crystal	space group	case	method	calculated lowest direct band-gap energy E$_{dir}$ [eV]	measured
GaAl5N6	P3m1	on the lattice of InAl5N6	DFT (PBEsol)	2.972	-
strontium sulfite	P2$_{1}$/m	-	HSE06@PBE	5.935	-
high-temperature clinoenstatite (magnesium metasilicate)	C2/c	[100] axis strained uniaxially by +1%	HSE06@PBE	6.514	unstrained MgSiO3 (enstatite, Pbca): band gap = 8.8 eV (300 K, normal-incidence specular reflectance)
HfSnO$_{4}$	P-42$_{1}$m	[110] axis strained uniaxially by -1.5%	HSE06@PBE	4.500	-
ordered Ge$_{0.5}$Si$_{0.5}$O$_{2}$	Cmmm	+4.5% shear, axes [010] and [100]	GW (G0W0 from LDA)	5.062	-
MgPbSeTe	P3m1	-	DFT (PBEsol)	1.360	-
NaAsSe2	R-3m	on the lattice of AgAsSe2	r²SCAN+rVV10	1.401	unstrained NaAsSe2 (Pc): band gap = 1.75 eV (powder, optical absorption edge)
brownmillerite barium indate	-	-	HSE06 hybrid DFT	2.103	optical gap = 2.94 eV (at an unstated temperature, by diffuse reflectance spectroscopy, on a polycrystal)
Ge2SSe	-	sheet, -1.2% biaxial strain in its plane	r2SCAN meta-GGA	1.191	-
ordered GaAs$_{0.25}$P$_{0.75}$	P-43m	-	PBE0@PBE	2.579	-
zinc indium sulfide	I4$_{1}$/amd	in the unit cell of ZnMn$_{2}$S$_{4}$	revPBE	1.834	unstrained ZnIn2S4 (P63mc): band gap = 2.46 eV (powder, diffuse reflectance)
SnO2	P3221	-	HSE03	3.154	SnO2 (rutile, P42/mnm): band gap = 3.8 eV (powder, UV-vis-NIR diffuse reflectance)